First-principles data

[r2SCAN+rVV10] CdBe4Te5 (space group P-4m2, #115): density ρ = 5.31 g/cc, formation energy with respect to competing phases = 35 meV atom⁻¹, cohesive energy = 3.38 eV atom⁻¹
[r2SCAN+rVV10] LiScAl2 (space group P4/mmm, #123): volume per atom = 17.6 Å^3/atom
[DFT (r2SCAN)] ordered Sc0.25Ga0.75N (space group Cm, #8): total magnetic moment per atom = 0.00 Bohr magnetons per atom
[DFT (r2SCAN)] Ca2CdTe3 (space group P-3m1, #164): formation energy with respect to competing phases = 85 meV atom⁻¹
[hybrid DFT (HSE06)] BaAg2GeS4 (space group I222, #23): computed band-gap energy = 1.67 eV; vs measured: BaAg2GeS4 (I-42m): band gap 2.02 eV (powder, UV-Vis-NIR diffuse reflectance)
[hybrid DFT (HSE06)] beta-Ga2O3 (space group C2/m): BTE-calculated a-axis lattice thermal conductivity κ_L at room temperature at the HSE06 level = 12.56 W m-1 K-1, κ_lat along the b axis at room temperature from the phonon Boltzmann equation in HSE06 = 20.67 W m-1 K-1, κ_L,c (300 K, BTE, HSE06) = 15.57 W m-1 K-1, cutoff MFP giving half of the total lattice thermal conductivity at room temperature by the BTE with the HSE06 hybrid functional = 67.4 nm, κ_L,avg (300 K, isotopically pure, BTE, HSE06) = 16.49 W m-1 K-1, τ_4ph⁻¹/τ_tot⁻¹ for heat-carrying phonons at room temperature (HSE06, Boltzmann equation) = 6.0 %; vs measured: thermal conductivity 21 W/(m K) (β)
[DFT (r2SCAN)] Mn2FeB4 (space group Immm, #71): maximum atomic magnetic moment μ_max = 2.48 μB, net magnetization = 1.48 T, abs((N_↑ − N_↓)/(N_↑ + N_↓)) at E_F = 13 %, magnetic energy difference ΔE = E_other − E_FM (lowest-energy other order) = 76 meV per magnetic atom
[hybrid DFT (HSE06)] TmAgTe2 (space group P3m1, #156) (remark: 4f levels left out): computed band-gap energy = 1.73 eV
[G₀W₀@r2SCAN] Sb5Te4 (space group P-3m1), start: r²SCAN: G0W0 electron lifetime at 2 eV = 6.7 fs, inelastic mean free path of electrons at 2 eV from one-shot GW = 4.7 nm, G0W0 quasiparticle lifetime of holes 2 eV below the Fermi level = 12.7 fs, hole λ_inel (2 eV, G₀W₀) = 8.3 nm, inelastic mean free path of electrons at 5 eV from one-shot GW = 2.0 nm
[a symmetry test for piezoelectricity] α-manganous sulfide (space group Fm-3m, #225): max. k_t² = 0.0 %, maximum longitudinal piezoelectric strain coefficient = 0.0 pC/N, unsigned longitudinal piezoelectric modulus d in the c direction = 0.0 pC/N, maximum longitudinal piezoelectric constant e_33 = 0.00 C/m², maximum effective transverse piezoelectric coefficient e31,f = 0.00 C/m², highest longitudinal piezoelectric g constant = 0.0 mV m/N
[DFT (r2SCAN)] B2P2O7F2 (space group P-1, #2): density ρ = 2.80 g/cc, formation energy with respect to competing phases = 25 meV atom⁻¹, cohesive energy = 5.68 eV atom⁻¹
[r2SCAN+rVV10] Cs2MgTiTe4 (100) surface (space group C2/c, #15): surface energy γ = 0.27 J/m²
[hybrid DFT (HSE06)] hexagonal nickel sulphide: computed minimum vertical gap between the valence and conduction bands = 2.56 eV
[r2SCAN+rVV10] LaCuSbO (114) surface (space group P4/nmm, #129): work function = 3.72 eV
[r2SCAN+rVV10] In4TeSe2 (space group Pnnm, #58): modulus of elasticity in shear = 18 GPa, Young's modulus of elasticity = 46 GPa
[DFT-PBEsol] Nb2CuC (space group P63/mmc): volume per atom = 13.7 Å^3/atom
[DFT (r2SCAN)] digadolinium carbide (Gd2C) (space group P-3m1, #164): volume per atom = 23.6 Å^3/atom
[DFT (r2SCAN)] BeAl2Se4 (space group P-42m, #111): r2SCAN high-frequency relative permittivity = 5.62
[r2SCAN+rVV10] Ag3VSe4 (211) surface (space group P-43m, #215) (remark: may be polar): surface energy γ = 0.52 J/m²
[DFT (r2SCAN)] Mg5ZnSn6Sb12 (107) surface (space group I-4, #82): surface energy γ = 0.54 J/m²
[DFT (r2SCAN)] KBa2P (space group R-3m): volume per atom = 56.8 Å^3/atom
[r2SCAN+U] Fe4WO9 (space group P-1): lowest optical phonon frequency ω_opt(Γ) = -89 cm-1
[DFT (r2SCAN)] Ba2Ta5Nb9WO32 (space group P1, #1): volume per atom = 12.8 Å^3/atom
[hybrid DFT (HSE06)] KMgAlAs2 (space group Cccm, #66): total magnetic moment per atom = 0.00 Bohr magnetons per atom
[DFT (r2SCAN)] Na2ZnPbSn4 (space group Cc, #9) (remark: with spin-orbit coupling): formation energy with respect to competing phases = 31 meV atom⁻¹
[a learned potential, quasi-harmonic to first order, on a structure that the potential relaxed and DFT didn't] CeReCo (space group Imma): orientationally averaged coefficient of linear thermal expansion α at room temperature from a machine-learned interatomic potential = 7.9 10⁻⁶/K, linear thermal expansivity α averaged over 300–1000 K with a machine-learned force field = 8.1 10⁻⁶/K, Grüneisen γ (300 K, ML potential) = 1.41, MLIP-predicted isochoric thermal pressure coefficient at room temperature = 3.29 MPa/K, α_a(300 K) from a machine-learned interatomic potential = 13.4 10⁻⁶/K, coefficient of thermal expansion in the b direction at room temperature calculated with a machine learning interatomic potential = 9.5 10⁻⁶/K
[hybrid DFT (HSE06)] perovskite neodymium gallium oxide: ΔE_f = -2.76 eV atom⁻¹
[G₀W₀@r2SCAN (with r2SCAN's spin-orbit coupling added)] TiGeO4 (space group Cmmm, #65): computed minimum direct band gap (G0W0+SOC) = 3.20 eV, computed energy of the minimum direct gap above E_g in G₀W₀ with SO coupling = 0.00 eV
[r2SCAN+rVV10] MgP4Te (space group Pmn21, #31): computed Kane energy at the minimum direct band gap = 0.82 eV
[DFT (r2SCAN)] nickelskutterudite (NiAs3): total magnetic moment per atom = 0.00 Bohr magnetons per atom
[DD-RSH-CAM with spin-orbit coupling] HfSnO4 (space group Pmn21): computed band-gap energy = 5.35 eV
[vdW-DF-cx] ordered ReSe0.5S1.5 (space group Imm2, #44): density ρ = 8.48 g/cc, formation energy with respect to competing phases = 26 meV atom⁻¹